alpha-molybdic anhydride (space group Pnma, no. 62) | DFT-r2SCAN | E_f -2.04 eV atom⁻¹ [experiment: formation enthalpy = -745 kJ/mol (orthorhombic, 298 K)]
samarium tantalum oxynitride (space group Pmn2_1, no. 31) | DFT-HSE06 (remark: 4f levels left out) | calculated Eg 2.38 eV
Ta3YN6 (space group P2_1/m, no. 11), neutral vacant Ta site | DFT-r2SCAN | change in total cell magnetization due to one vacancy 0.00 Bohr magnetons
Re25Ca4 (space group I-43m, no. 217) | DFT-r2SCAN | atomic volume 15.9 Å³/atom
MoTi2N3 (space group P-3m1, no. 164) | DFT-r2SCAN | rigidity modulus 165 GPa | E-modulus 422 GPa
MgTe (space group P63/mmc) | r²SCAN+rVV10 | atomic volume 26.0 Å³/atom [experiment: MgTe (P63mc): volume = 33.00 Å³/atom (diffraction)]
2H-niobium(IV) telluride | DFT-HSE06 | calculated Eg 0.00 eV [experiment: NbTe2 (C2/m): band gap = 0 eV (a metal, no gap)]
NaSn2O6H3 (space group Cm, no. 8) | r²SCAN+rVV10 | atomic volume 10.6 Å³/atom
titanium(IV) oxide (space group Pbcn, no. 60) | the RPA on two polymorphs (on r²SCAN's orbitals) | energy above the other polymorph in the random phase approximation 34 meV/atom
Ni3CoAs8(02-21) surface (space group R-3, no. 148), no spin | DFT-r2SCAN | E_vac − EF 4.84 eV
Ba2CeO8 (space group I-42m, no. 121) | DFT-HSE06 | calculated Eg 3.90 eV
AlGeSe (space group R-3m, no. 166) | r²SCAN+rVV10 | atomic volume 24.2 Å³/atom
Li2MgSiTe3Se (space group Pna21) | DFT-HSE06 | calculated minimum direct energy gap 2.73 eV | calculated band gap including spin-orbit coupling 2.49 eV
bismuth sesquioxide (space group P4/nmm, no. 129) | HSE06+D3 | E_f -1.06 eV atom⁻¹ [experiment: Bi2O3 (P21/c): formation enthalpy = -577 kJ/mol (298 K)]
InAgSiSe4 (space group I-4, no. 82) | DFT-r2SCAN | E_f -0.53 eV atom⁻¹
HfTi2TaC3N (space group R3m) | DFT-r2SCAN | magnetic moment 0.00 μB/atom
ZnRu2Ce3N (space group Fd-3m, no. 227) | DFT-PBEsol | rigidity modulus 28 GPa | E-modulus 77 GPa
SnAl2CdAs4 (space group I-4, no. 82) | diffusion Monte Carlo on cohesion (with LDA's fixed nodes) | diffusion Monte Carlo cohesive energy 3.27 eV atom⁻¹
Zr3As (space group P42/n), (130) surface | DFT-r2SCAN | E_surf 1.82 J m-2
U3B2O6Cl12 (space group R-3, no. 148) | r²SCAN+rVV10 | calculated Eg 1.65 eV
Sn2TiMg2Se8 (space group P2_12_12_1, no. 19), interstitial Cu | DFT-r2SCAN | volume change on inserting one Cu atom 6.1 Å³ | M_tot(host cell + one Cu atom) − M_tot(host cell) 0.96 Bohr magnetons
Sr3VO5 (space group P4212) | DFT-HSE06 | calculated Eg 2.56 eV
NaWS3 (space group P-1), (1-10) surface | r²SCAN+rVV10 | E_surf 0.33 J m-2
Mo6LiK3Se8 (space group P-1, no. 2) | r²SCANh | E_f -0.93 eV atom⁻¹
SrO (space group P63/mmc) | DFT-r2SCAN | magnetic moment 0.00 μB/atom
Si2P2H7 (space group P-1, no. 2) | DFT-r2SCAN | r2SCAN high-frequency relative permittivity 3.18
LiAlGe2N4 (space group I-42m) | DFT-r2SCAN | rigidity modulus 110 GPa | E-modulus 273 GPa
TaHfO3N (space group P2_1/c, no. 14) | DFT-r2SCAN | magnetic moment 0.00 μB/atom
2H-niobium(IV) selenide | r²SCAN+rVV10 (remark: the magnetic order is undecided) | maximum local magnetic moment 0.52 Bohr magnetons | μ0M 0.15 T | absolute value of the spin polarization at EF 62 % | E(lowest non-FM order) − E(FM) 3 meV per magnetic atom
NaMg2Mo2O8(OH)·H2O (space group Cm, no. 8) | DFT-HSE06 | atomic volume 11.4 Å³/atom
OsIr2 (space group Immm) | DFT-r2SCAN | calculated Eg 0.00 eV
Sn2Sr2Li2Te5 (space group P-3m1, no. 164) | G0W0 from r²SCAN (with r²SCAN's spin-orbit coupling added) | calculated Eg^dir (G0W0+SOC) 1.23 eV | calculated difference between the direct and fundamental band gaps (G0W0+SOC) 0.00 eV